{"compound": "orthorhombic germanium(II) oxide", "space_group": "P212121", "method": "HSE", "calculated band-gap energy [eV]": 1.7}
{"compound": "cubic terbium titanate", "space_group": "Fd-3m", "method": "r²SCAN", "remark": "4f levels left out", "calculated band-gap energy [eV]": 3.3}
{"compound": "orthorhombic Cu2 Si1 Te4 Zn1", "space_group": "Pmn21", "method": "HSE06+D3", "calculated band-gap energy [eV]": 1.3, "experiment": "Cu2 Si1 Te4 Zn1 (tetragonal, I-42m): band gap = 1.47 eV"}
{"compound": "trigonal potassium fluorogermanate", "method": "HSE", "calculated band-gap energy [eV]": 8.6}
{"compound": "kyawthuite (bismuth antimonate)", "space_group": "C2/c", "method": "r2SCANh", "calculated band-gap energy [eV]": 4.3}
{"compound": "CuSnIrS4", "space_group": "P4122", "method": "r2SCAN+rVV10", "calculated band-gap energy [eV]": 1.4}
{"compound": "monoclinic O6 V2 Zr1", "space_group": "Cm", "method": "HSE", "calculated band-gap energy [eV]": 1.9}
{"compound": "orthorhombic Pb2 S5 Sb2", "space_group": "Pnma", "method": "HSE06+D3", "calculated band-gap energy [eV]": 1.4}
{"compound": "Zr2RuSi2", "space_group": "C2/m", "method": "r²SCAN", "calculated band-gap energy [eV]": 0.0}
{"compound": "orthorhombic Ag1 B1 Hg2 S4", "space_group": "Pmn21", "method": "an optimally tuned hybrid with spin-orbit coupling", "calculated band-gap energy [eV]": 1.8}
{"compound": "Sc2CuSi2", "space_group": "C2/m", "method": "r²SCAN", "calculated band-gap energy [eV]": 0.0}
{"compound": "hexagonal C1 Sb3 Th5", "space_group": "P63/mcm", "method": "r²SCAN", "calculated band-gap energy [eV]": 0.0}
{"compound": "tetragonal Ag1 In5 Te8", "space_group": "P-42m", "method": "an optimally tuned hybrid with spin-orbit coupling", "calculated band-gap energy [eV]": 1.1, "experiment": "band gap = 1.11 eV (optical)"}
{"compound": "tetragonal Ag1 Ba1 In2 Sn1", "space_group": "I4mm", "method": "r²SCAN", "calculated band-gap energy [eV]": 0.0}
{"compound": "CsScW2O8", "space_group": "P-3m1", "method": "HSE", "calculated band-gap energy [eV]": 5.8}
{"compound": "rhombohedral ordered Mg0.2Hg0.4Cd0.4Te", "space_group": "R3m", "method": "HSE", "calculated band-gap energy [eV]": 0.8}